Simulation summary

## Li₂PdAg₂ in I4/mmm, no. 139
r²SCAN results
bulk resistivity at room temperature: 5 micro-ohm cm

## Ca₂YPbH₄ in P4/mmm, no. 123
PBEsol results
bulk resistivity at room temperature: 20 micro-ohm cm

## CaPtSi₃ in I4mm, no. 107
r²SCAN results
bulk resistivity at room temperature: 24 micro-ohm cm

## Rh2ZnIn in Fm-3m
r²SCAN results
bulk resistivity at room temperature: 4 micro-ohm cm

## MgBeSi in P-6m2, no. 187
r²SCAN results
bulk resistivity at room temperature: 12 micro-ohm cm

## Ni₃CdInS₂ in R-3m, no. 166
r²SCAN results
bulk resistivity at room temperature: 15 micro-ohm cm

## CsTi₂As₂H in P4/mmm, no. 123
PBEsol results
bulk resistivity at room temperature: 45 micro-ohm cm

## KHf₃N₄ in R-3m, no. 166
PBEsol results
bulk resistivity at room temperature: 126 micro-ohm cm

## Pt₃InAl₂ in P6/mmm, no. 191
PBEsol results
bulk resistivity at room temperature: 9 micro-ohm cm

## WC-type TaAs
r²SCAN results
bulk resistivity at room temperature: 23 micro-ohm cm
experiment: TaAs (I41md): resistivity = 35 μΩ cm (single crystal, 300 K)

## LuTe in P63/mmc
r²SCAN results
bulk resistivity at room temperature: 52 micro-ohm cm

## Hf2TaTc2Ir in P4/mmm
PBEsol results
bulk resistivity at room temperature: 11 micro-ohm cm

## LiPt₃Sn₂ in P6/mmm, no. 191
r²SCAN results
bulk resistivity at room temperature: 9 micro-ohm cm

## Zr₂CN in R-3m, no. 166
PBEsol results
bulk resistivity at room temperature: 12 micro-ohm cm

## LiGa₂Al in P4/mmm, no. 123
r²SCAN results
bulk resistivity at room temperature: 6 micro-ohm cm

## CaIn₃ in Pm-3m, no. 221
r²SCAN results
bulk resistivity at room temperature: 12 micro-ohm cm